Calculated properties

DFT-r2SCAN run on Ti2NbC3 [Immm, #71] finished: atomic volume = 10.5 Å^3/atom
r²SCAN+U run on Mn2FeTaO6 [R3] finished: atomic volume = 11.2 Å^3/atom
r²SCAN+rVV10 run on AgFe2GaTe4 [I-42m] finished: atomic volume = 28.7 Å^3/atom
DFT-r2SCAN run on Cs3Sb2I9 [P63/mmc] finished: atomic volume = 47.3 Å^3/atom [experiment: Cs3Sb2I9 (P-3m1): volume 46.04 Å³/atom (diffraction)]